First-principles data

1. Ag-Sn compound Ag$_{2}$Sn$_{3}$ (space group P$\bar{3}$m1, #164): DFT-PBE lattice parameter along the a axis 4.666 angstrom, unit-cell parameter c 6.698 angstrom, ρ 7.520 g/cm^3, avg. NN distance r$_{NN}$ 2.917 angstrom, minimum first-shell coordination distance d$_{min}$ of Sn 2.899 angstrom, longest Sn–neighbour distance in the first coordination sphere 3.654 angstrom
2. yttrium indium gallium nitride YInGa$_{6}$N$_{8}$ (space group C2/m, #12): DFT-r2SCAN (remark: doubtful: the gap is so narrow that the bands may be crossed or inverted) calculated smallest direct gap 0.311 eV
3. BaTi2HfO6 (space group R32): DFT-PBE average DOS within approximately ±0.2 eV of the Fermi level 0.365 states/eV per atom, spin polarisation near the Fermi level 60.10 %, largest local magnetic moment (spin contribution) 0.706 Bohr magnetons
4. cubic calcium titanium trioxide (space group Pm$\bar{3}$m, #221), at 12 GPa: DFT-r2SCAN average volume per atom 10.9 Å3/atom; vs experimental value: CaTiO3 (Pnma) at ambient pressure: volume = 11.17 Å³/atom (298 K, diffraction)